r²SCAN run on ramsdellite TiO2 in Pnma, (001) surface finished: ionization potential = 7.90 eV; vs expt.: TiO2 (P42/mnm): ionisation energy 7.36 eV (single crystal, (001) face, photoelectron spectroscopy)
r²SCAN run on CdSn3O7 in P-1, (-121) surface finished: ionization potential = 7.21 eV
r2SCAN+U run on LaCuO3 in R-3c, (10-14) surface finished: ionization potential = 6.02 eV
r2SCAN+rVV10 run on (110)-oriented CaZn4Se5 surface in P213 finished: ionization potential = 5.84 eV
r²SCAN run on (010)-oriented NiAl6TiO12 surface in P-1 finished: ionization potential = 5.77 eV
r²SCAN run on Be2BPN4 in C2221, (110) surface finished: ionization potential = 6.19 eV
r²SCAN run on (021)-oriented Mg3CdO4 surface in Cmmm finished: ionization potential = 4.94 eV
r²SCAN run on (0001)-oriented CaThGe3O9 surface in R-3 finished: ionization potential = 3.85 eV
r2SCAN+rVV10 run on (010)-oriented SiTe surface in Cmc21 finished: ionization potential = 4.81 eV
r2SCAN+rVV10 run on (001)-oriented Ba2HfO4 surface in I4/mmm finished: ionization potential = 3.89 eV
r²SCAN run on Ca3Ga3SbSi2O14 in P321, (10-10) surface finished: ionization potential = 6.72 eV
r²SCAN run on (010)-oriented Ca2TaO4 surface in Pbca finished: ionization potential = 3.51 eV
r2SCAN+U+rVV10 run on (100)-oriented Ti5Sn2O12 surface in P21/m finished: ionization potential = 5.98 eV
r²SCAN run on (001)-oriented CsBe4P3 surface in P4/mmm finished: ionization potential = 0.91 eV
r²SCAN run on (110)-oriented SrLaAlTiO6 surface in P4mm finished: ionization potential = 6.38 eV
r2SCAN+U run on (102)-oriented WMoO6 surface in P21 finished: ionization potential = 9.00 eV
r²SCAN run on (01-12)-oriented NaTi2N3 surface in P-3m1 finished: ionization potential = 4.26 eV
r2SCAN+U+rVV10 run on Cu2InO4 in I41/a, (211) surface finished: ionization potential = 6.22 eV
r²SCAN run on (0001)-oriented rhombohedral K2Sn2O3 surface finished: ionization potential = 2.86 eV
r2SCAN+rVV10 run on (011)-oriented BaB2O4 surface in P21/c finished: ionization potential = 6.28 eV
r2SCAN+U run on (10-10)-oriented CuBe3AlO5 surface in P63mc finished: ionization potential = 4.80 eV
r2SCAN+rVV10 run on (100)-oriented Chevrel-phase MgMo3Se4 surface in P-1 finished: ionization potential = 4.90 eV
r2SCAN+rVV10 run on (10-11)-oriented CdAs2O6 surface in P-31m finished: ionization potential = 7.79 eV
r²SCAN run on (31-2)-oriented Ag2GaO3 surface in C2/m finished: ionization potential = 5.93 eV